Computed values

We ran r2SCAN+D3(BJ)-ATM on N (space group C222$_{1}$) (at p = 3 GPa) and found that its cell volume per atom is 15.2 Å^3/atom.
When Hf1 In3 Ti6 V2 (space group Cmmm) is calculated with PET-OMat-S (machine-learned potential), the polycrystalline shear modulus in the Voigt-Reuss-Hill approximation is 35.24 GPa, the polycrystalline Young's modulus (Hill) is 94.56 GPa, the isotropic Poisson ratio (VRH) is 0.342, the polycrystalline longitudinal elastic wave velocity v$_{l}$ is 4.590 km s⁻¹, the polycrystalline transverse sound velocity is 2.251 km s⁻¹ and the Debye temperature from elastic constants is 286.4 K.
When ZnZrF6 (space group R-3) (+0.8% uniaxial strain along [0001]) is calculated with r²SCAN, the cell volume per atom is 16.3 Å^3/atom.
When Au1 Mg2 Rh1 (space group P4/mmm) is calculated with HSE (remark: doubtful: it includes the strain energy of another functional's geometry), the formation energy from the elements is -0.65 eV/atom.
We ran HSE on AlIn3P4 (space group P-43m) (-3% uniaxial strain along [111], other dimensions held) and found that its theoretical E$_{g}$^dir is 2.103 eV. Experiment gives AlIn3P4 (alloy, P63mc) a band gap of 2.05 eV (nanostructure, 300 K, cathodoluminescence).
When Lu1 Se4 Ta1 (space group P2/c) is calculated with BEEF-vdW (remark: without LO-TO splitting), the ω$_{max}$(Γ) is 254 cm^-1.
We ran DFT-LDA on Ba3 Cl2 I1 P3 Sr3 (space group Cm) (remark: doubtful: it includes the strain energy of another functional's geometry) and found that its mixing enthalpy with respect to R3m BaSrPCl and R3m BaSrPI is 16.76 meV/atom.
When wurtzite CdO (space group P6$_{3}$mc) is calculated with r²SCAN, the cell length a is 3.652 Å, the c-axis length is 5.626 Å, the mass density is 6.561 g/cc, the mean NN distance is 2.190 Å, the shortest bond length from O to its first coordination sphere is 2.190 Å and the maximum first-shell bond length around oxygen is 2.221 Å. Measurements on CdO (halite type, Fm-3m) find a density of 8.21 g/cm³.
When RhAl (space group P213) is calculated with HISS, the cell volume per atom is 13.5 Å^3/atom.
When Br2 Cl1 Nb1 O1 (space group C2) (uniaxial strain ε = -2.4% along [100]) is calculated with HSE06+D3(BJ), the theoretical energy band gap is 3.18 eV.
We ran GGA-PBEsol on Ag1 F6 Mn1 (space group R$\bar{3}$) (lattice parameters set to ReAgF$_{6}$ values) (remark: doubtful) and found that its N(E) within ~0.2 eV of E$_{F}$ is 0.849 states/eV per atom and its maximum local spin moment is 2.154 Bohr magnetons.
When Nb1 Ni5 (space group P$\bar{6}$2m) is calculated with PET-OMat-S (machine-learned potential), the B$_{0}$ is 206 GPa.